GeO6PbTi2 (space group No. 107), (001) biaxial strain, ε_∥ = -3%, ε_⊥ = 0 / PBE+rVV10L / computed lowest direct band-gap energy E_dir 2.503 eV
ordered LiTa0.5Nb0.5O3 (space group No. 146), (0001) in-plane biaxial strain of -1.6% / PBEsol0 / computed lowest direct band-gap energy E_dir 5.784 eV
ScTaO4 (space group P-1), +0.5% uniaxial strain along [100] / HSEsol / computed lowest direct band-gap energy E_dir 4.996 eV
F3Lu (space group No. 164), uniaxially strained by -3.6% along [0001], zero transverse strain / AM05 / computed lowest direct band-gap energy E_dir 6.936 eV
InNi2O6Sb (space group No. 146), (0001) biaxial strain, ε_∥ = +2%, ε_⊥ = 0 / PBEsol (remark: doubtful: the gap is so narrow that the bands may be crossed or inverted) / computed lowest direct band-gap energy E_dir 0.131 eV
MgSe3Te3Zn5 (space group No. 156), sheared by +1.12% between the [11-20] and [0001] axes / HSE06@PBE / computed lowest direct band-gap energy E_dir 1.549 eV
Mg2O7Zn5 (space group No. 160) / PBEsol / computed lowest direct band-gap energy E_dir 0.965 eV
Bi3SbSe6, free-standing 2D crystal / PBE0@PBE / computed lowest direct band-gap energy E_dir 2.127 eV
C3PbSi2 (space group No. 156) / GW (G₀W₀@PBE) / computed lowest direct band-gap energy E_dir 1.905 eV
La2LuO6Y (space group No. 156) / HSE06@PBE (remark: doubtful) / computed lowest direct band-gap energy E_dir 5.707 eV
HfZrO4 (space group P-4m2), +0.8% biaxial strain in the (001) plane / GW (G₀W₀@LDA) / computed lowest direct band-gap energy E_dir 6.012 eV
O5SiW (space group No. 107), external pressure of 20 GPa / HSE06@PBE / computed lowest direct band-gap energy E_dir 3.940 eV
ordered InTe0.25Se0.25S0.5 (space group No. 156) / HSE03 / computed lowest direct band-gap energy E_dir 0.737 eV
O6PbSnTi2 (space group No. 123), external pressure of 1.5 GPa / HSE06 / computed lowest direct band-gap energy E_dir 2.277 eV
YGa2Al3N6 (space group Cm) / r²SCAN / computed lowest direct band-gap energy E_dir 3.134 eV
HfO3Sn (space group No. 148), (0001) in-plane biaxial strain of -3% / HSE06 / computed lowest direct band-gap energy E_dir 3.943 eV
Pb3MgSnS5 (space group I4mm) / HSEsol / computed lowest direct band-gap energy E_dir 0.715 eV
Mg2InVO6 (space group Cc), +3% biaxial strain in the (001) plane / HSEsol / computed lowest direct band-gap energy E_dir 3.237 eV
BaI2O2Zr (space group No. 99), at the lattice parameters of SrZrO2I2 / PBE / computed lowest direct band-gap energy E_dir 1.812 eV
As3Cd2I (space group No. 15) / PBE+D3(BJ) / computed lowest direct band-gap energy E_dir 1.152 eV
BaSeO3 (space group P21/m) / HSEsol / computed lowest direct band-gap energy E_dir 5.119 eV
CsF6TiTl (space group No. 156) / HSE06 / computed lowest direct band-gap energy E_dir 5.467 eV
half-Heusler CoNbSn, (001) in-plane biaxial strain of +1.5% / PBEsol / computed lowest direct band-gap energy E_dir 1.198 eV
ordered InGa0.5Al0.5Se3, free-standing 2D crystal / GLLB-SC / computed lowest direct band-gap energy E_dir 2.306 eV
ordered ZnS0.8Se0.2 (space group No. 160) / PBE / computed lowest direct band-gap energy E_dir 1.458 eV
Mg2AsCl (space group R3m), on the lattice of Mg2PCl / PBE+D3(BJ) (remark: doubtful: the gap is so narrow that the bands may be crossed or inverted) / computed lowest direct band-gap energy E_dir 0.020 eV
Pb7S6Se (space group No. 12) / r²SCAN / computed lowest direct band-gap energy E_dir 0.684 eV
vacancy-ordered double perovskite I6PdRb2, -1.5% uniaxial strain parallel to [111] / HSE06+D3(BJ) / computed lowest direct band-gap energy E_dir 0.370 eV
ordered Hf0.5Zr0.5SiO4 (space group No. 35) / PBE / computed lowest direct band-gap energy E_dir 2.918 eV
weberite-type O7TaY3 (space group No. 20), +1% uniaxial strain parallel to [010] / optB88-vdW / computed lowest direct band-gap energy E_dir 3.819 eV
HfO4Sn (space group No. 115) / r²SCAN0 / computed lowest direct band-gap energy E_dir 4.560 eV
OPb (space group No. 129), at the lattice parameters of SnO / rev-vdW-DF2 / computed lowest direct band-gap energy E_dir 1.664 eV [measured: unstrained OPb (P4/nmm): smallest direct gap = 2.84 eV (300 K, optical absorption)]